Computed values

PET-OMat-S (machine-learned potential) gives LaF$_3$ (Pnma) (uniaxial strain ε = -1% along [100]) (remark: without LO-TO splitting) a highest zone-center phonon frequency of 436 cm⁻¹.
DFT (PBE) predicts that TaNbC$_2$ (P$\bar{6}$m2) (pressure: 3 GPa) has a density of states at the Fermi level of 0.366 states/eV per atom and a mean Fermi velocity of 5.397 10⁵ m/s.
TPSS predicts that YLuO3 (Pm-3m) has a formation energy of -2.90 eV per atom.
PET-OMAD-S+D3(BJ) (machine-learned potential) gives In$_2$PBr (R3m) a shear modulus (Hill average) of 11.07 GPa, a Young's modulus (Hill average) of 29.25 GPa, an elastic constant C11 of 54.10 GPa, an elastic constant C12 of 22.67 GPa, an elastic constant C13 of 12.87 GPa and an elastic constant C33 of 44.13 GPa.
DFT (PBE) gives Pb$_2$ZrNbO$_6$ (P4/mmm) a density of states within about 0.2 eV of the Fermi level of 0.340 states/eV per atom.
PET-OMAD-S+D3(BJ) (machine-learned potential) predicts that Sc$_2$CaS$_4$ (Fd$\bar{3}$m) (remark: without LO-TO splitting) has a highest zone-center phonon frequency of 359 cm⁻¹.
rVV10 predicts that beta-FeSe (P4/nmm) (remark: not the ground state; doubtful) has a formation energy of -0.19 eV per atom. Experimentally, it has a formation enthalpy of -75.3 kJ/mol (298 K).
DFT (PBEsol) gives GaSn$_2$ (P2) a density of 7.037 g/cm³, a mean distance to the nearest neighbour of 2.875 Å, a lattice constant a of 3.103 Å, a lattice constant b of 22.18 Å, a lattice constant c of 4.477 Å and a β of the conventional cell of 109.8 °.
DFT-LDA gives wurtzite CdTe a lowest optical phonon at the zone centre (negative if imaginary) of 26.96 cm⁻¹.
DFT (PBE) gives KBi2 (Fd-3m) a formation energy of -0.29 eV per atom.
MACE-MPA-0 (machine-learned potential) gives ZnAl$_2$P$_2$I$_2$ (C2) (under biaxial strain of -1% in the (001) plane) a volume of 29.3 Å³ per atom.
DFT (PBE) gives MgSc$_7$ (P$\bar{6}$m2) (under biaxial strain of -1.2% in the (0001) plane) a calculated band gap of 0.00 eV.
DFT (r2SCAN) predicts that Ni20B6Sn3 (Fm-3m) (+3% uniaxial strain along [111], other dimensions held) (remark: doubtful) has a net magnetic moment of 0.03 μB per atom.
HSE06@PBE gives LiBeBi (P4/nmm) a calculated smallest direct gap of 0.946 eV.
MACE-MPA-0 (machine-learned potential) gives InGa$_2$AlSb$_4$ (P1) (P1 atomic arrangement with 56% mixed pairs) a volume of 31.3 Å³ per atom.
DFT (r2SCAN) gives marcasite-type CoAs$_2$ a volume of 15.3 Å³ per atom. As measured, CoAs2 (P21/c) has a volume of 15.42 Å³/atom (diffraction).
PET-MAD-S 1.6 (machine-learned potential) gives HfTiGeSi$_3$ (C2) (under biaxial strain of +1.2% in the (001) plane) a volume of 15.8 Å³ per atom.
DFT (PBE) gives TiO$_2$-II a calculated band gap of 2.63 eV. In the lab, TiO2 (Pbcn) shows a band gap of 3.18 eV (powder, nanostructure, valence-loss EELS and UV-VIS diffuse reflectance).
PET-OMat-S (machine-learned potential) predicts that ZnFeCo$_4$S$_8$ (F$\bar{4}$3m) has a lowest optical phonon at the zone centre (negative if imaginary) of 133.4 cm⁻¹.
HSE06@PBE gives ZrSSe (P3m1) (constrained to the SnSSe lattice) a calculated smallest direct gap of 2.269 eV.
DFT (r2SCAN) gives MnFeSb (P$\bar{6}$2m) a net magnetic moment of 1.91 μB per atom.
DFT-LDA predicts that SnSi$_2$O$_6$ (C222) (remark: doubtful) has a hole mass (harmonic mean over directions) of 2.015 m_e.
vdW-DF-cx predicts that Ni$_3$Al$_4$ (C2/m) (sheared by +2.25% between the [001] and [010] axes) has a density of states within about 0.2 eV of the Fermi level of 0.493 states/eV per atom.
DFT (PBEsol) gives NbMo (Cmmm) (under biaxial strain of +3% in the (100) plane) a density of states within about 0.2 eV of the Fermi level of 0.693 states/eV per atom, a mean Fermi velocity of 6.935 10⁵ m/s, an energy relative to the unstrained cell of 35.56 meV/atom and a mean in-plane stress, positive in tension of 11.61 GPa.